DFT results

Experimentally, LiAg2Al (Fm-3m) has a volume of 15.74 Å³/atom (diffraction). According to r2SCAN meta-GGA, LiAg2Al (P4/mmm, tetragonal) (ordering with P4/mmm symmetry, 33% of pairs unlike) has an atomic volume of 15.5 Å^3/atom.

Measurements on Cu (Fm-3m) find a volume of 11.60 Å³/atom (diffraction). According to EAM (force field), Cu (I4/mmm, tetragonal) (remark: doubtful: it relaxed to a cell whose proportions differ from the given one's by over 8%) has an atomic volume of 12.2 Å^3/atom.

At the GGA-PBEsol level, ReGe2 (I4/mmm, tetragonal) shows an atomic volume of 14.7 Å^3/atom.

At the GGA-PBEsol level, YSc2InN4 (I-4m2, tetragonal) (under biaxial strain of -0.75% in the (001) plane) shows an atomic volume of 12.2 Å^3/atom.

At the MACE-MPA-0 (machine-learned potential) level, InGa2AlSb4 (P1, triclinic) (ordering with P1 symmetry, 56% of pairs unlike) shows a ΔE_f of -0.15 eV/atom.

At the r2SCAN meta-GGA level, Sc2Al2Sn (P4/mbm, tetragonal) shows a DOS near E_F (about ±0.2 eV) of 0.403 states/eV per atom.

At the HSE06@PBE level, Si2GeO6 (C222, orthorhombic) (under an applied pressure of 5 GPa) shows a computed minimum direct band gap of 6.756 eV.

According to GGA-PBEsol, Y2ScIn3N6 (C2, monoclinic) has an atomic volume of 12.9 Å^3/atom.

According to GGA-PBE, ordered Na0.5Li0.5Cl (R-3m, rhombohedral) has a crystallographic density D_x of 2.096 g/cm³, an average distance from each atom to its closest neighbor of 2.675 Å, a cell length a of 3.822 Å, a c-axis lattice parameter of 18.94 Å and a mean distance d_avg of the 6 nearest atoms from the Li site of 2.635 Å.

At the GGA-PBE level, MnSi2 (I4/mcm) shows a DOS near E_F (about ±0.2 eV) of 0.637 states/eV per atom.

At the WC level, Ni2AsBr (P-6m2, hexagonal) (under an applied pressure of 10 GPa) shows a DOS near E_F (about ±0.2 eV) of 0.540 states/eV per atom and a ⟨v_F⟩ of 4.248 10⁵ m/s.

At the HSE06@PBE level, SiWO5 (Pm, monoclinic) shows a computed minimum direct band gap of 4.324 eV.